DFT results

Task: estimate the HSE06+D3 result for a nanosheet of YI3 (R-3) (2 layers).
Answer: computed lowest direct band-gap energy E_dir 4.117 eV

Task: estimate the HSE06 result for the InAlAsSb (11-20) surface (R3m) (8.6 Å film).
Answer: computed lowest direct band-gap energy E_dir 1.749 eV

As measured, Cs2SnBr4I2 (alloy, Fm-3m) has a band gap of 1.63 eV (film, from diffuse reflectance spectra).
Task: estimate the r2SCAN result for the Cs2SnBr4I2 (100) surface (I4/mmm) (7.9 Å film).
Answer: computed lowest direct band-gap energy E_dir 1.643 eV

Task: estimate the sX-LDA result for the RbScGeBr6 (11-20) surface (P312) (7.0 Å film).
Answer: computed lowest direct band-gap energy E_dir 3.779 eV

Task: estimate the vdW-DF2 result for the Lu2Ge2O7 (110) surface (C2/m) (5.4 Å film).
Answer: computed lowest direct band-gap energy E_dir 3.125 eV

Task: estimate the r2SCAN result for a (001)-oriented slab of NaSbS2 (about 11 Å thick, with Tl for the outermost Na).
Answer: computed lowest direct band-gap energy E_dir 0.443 eV

Task: estimate the HSE12s result for the Ca2PF (010) surface (Pmmn) (4.2 Å film).
Answer: computed lowest direct band-gap energy E_dir 0.850 eV

Q: What does HISS give for the Mg2V2O7 (110) surface (C2/m) (5.0 Å film)?
A: The computed lowest direct band-gap energy E_dir is 5.326 eV.